Calculated properties

We ran r2SCAN+rVV10 on C12H24MgO2 (P-1) and found that its shear elastic modulus is 5.8 GPa, its Young's modulus of elasticity is 15.2 GPa, its Poisson coefficient is 0.30, its calculated density is 1.23 g/cm³, its B is 12.7 GPa and its universal anisotropy index A^U is 1.6.

We ran r²SCAN on NaCuHfS3 (P21/m) and found that its calculated band-gap energy is 0.62 eV. When NaCuHfS3 (Pnma) is measured, the band gap is 1.5 eV (powder, diffuse reflectance).

We ran r2SCAN + spin-orbit coupling on Al2Se2BrCl (Cm) and found that its VB spin splitting is 0.00 meV, its k-linear spin-splitting coefficient of the valence band is 0.14 eV Å and its conduction-band spin splitting is 0.00 meV.

When KAu4Sn2 (I-4c2) is calculated with r²SCAN, the plasma energy ħω_p is 4.56 eV, the Fermi-surface rms average of vF is 7.74 ×10⁵ m/s, the interconnect figure of merit ρλ is 19.2 ×10⁻¹⁶ Ω m², the smallest principal plasma frequency is 4.09 eV, the largest principal value of ωp is 5.37 eV and the ρ0λ along the best axis is 13.8 ×10⁻¹⁶ Ω m².